At the WC level, magnesium boronitride (P4/mmm) (+1.5% biaxial strain in the (100) plane, other dimensions held) shows an E(ε) − E(0) of 4.688 meV per atom and a mean in-plane stress (negative in compression) of 4.453 GPa.
At the HSE06 hybrid DFT level, PdPtNi6 (Cm) shows an electronic DOS in a window of about ±0.4 eV centered on the Fermi energy of 0.283 states/eV per atom, a spin polarization around the Fermi energy of -33.57 % and a highest spin moment of any atom of 1.181 μ_B.
According to r2SCAN meta-GGA, Zn2Cs2AsP (P-6m2) has a median energy of optical excitations of 3.981 eV.
According to HSE06 hybrid DFT, Cu2CdO3 (Pmmn) (on the lattice of SrCu2O3) has a theoretical bandgap of 0.00 eV.
According to HSE06 hybrid DFT, SnCu2BeSe4 (Ama2) (remark: doubtful: it includes the strain energy of another functional's geometry) has a total-energy difference E − E(ordered I-4) of 100.5 meV per atom.
At the mBJ level, TcRb3O4 (I-42m) (+2% uniaxial strain along [100]) shows an electron effective mass m* of 3.35 m_e.
According to r2SCAN meta-GGA, FeRh5 (P4/mmm) (at 10 GPa) (remark: not the ground state) has an electronic DOS in a window of about ±0.2 eV centered on the Fermi energy of 1.145 states/eV per atom, a spin polarization around the Fermi energy of -0.17 % and a highest spin moment of any atom of 2.939 μ_B.
According to DFT (PBEsol), Cu2CdSiS2Se2 (Fmm2) has a formation energy of -0.45 eV per atom.
At the PET-MAD-S 1.6 (machine-learned potential) level, Li3Mg4Ge (R-3m) shows a Hill-averaged shear modulus GH of 10.66 GPa, a Young's modulus E in the Hill approximation of 28.89 GPa, an elastic modulus C11 of 61.60 GPa, an elastic modulus C12 of 21.90 GPa, an elastic modulus C13 of 15.55 GPa and an elastic modulus C33 of 69.06 GPa.
At the HSE06 hybrid DFT level, PtCoIrTi (F-43m) (remark: doubtful) shows an electronic DOS in a window of about ±0.2 eV centered on the Fermi energy of 0.536 states/eV per atom, a spin polarization around the Fermi energy of -47.72 % and a highest spin moment of any atom of 1.979 μ_B.
According to rSCAN, CrCaF6 (R-3m) (on the lattice of SrCrF6) has an electronic DOS in a window of about ±0.2 eV centered on the Fermi energy of 0.580 states/eV per atom, a spin polarization around the Fermi energy of 100 % and a highest spin moment of any atom of 2.040 μ_B.
At the r2SCAN meta-GGA level, SnCd2MgO4 (Imm2) (at 15 GPa) shows an electronic DOS in a window of about ±0.2 eV centered on the Fermi energy of 0.076 states/eV per atom.
At the HSE06 hybrid DFT level, AlIn2P2As (I4/mmm) shows a theoretical bandgap of 0.00 eV.
In the lab, unstrained CaSnO3 (R-3) shows a band gap of 4.4 eV (powder, optical absorption). At the DD-r2SCANH level, ilmenite-type calcium tin oxide (+0.75% shear strain between [0001] and [1-100]) shows a theoretical bandgap of 6.03 eV.
At the SCAN+rVV10 level, InBP2 (P3m1) (+1.5% biaxial strain in the (0001) plane, other dimensions held) shows an electronic DOS in a window of about ±0.2 eV centered on the Fermi energy of 0.065 states/eV per atom.
According to HLE16, NiAgI4 (C2) has a highest spin moment of any atom of 1.189 μ_B.